DFT results

| crystal | symmetry | theory | result | measured |
|---|---|---|---|---|
| fcc Ca | #225 | revPBE+D3 | net magnetic moment 0.00 μB/atom | - |
| spinel Cr2MgO4 | - | B3LYP | calculated least direct gap 4.86 eV | Cr2MgO4 (Fd-3m): optical gap = 1.95 eV (nanostructure, diffuse reflectance) |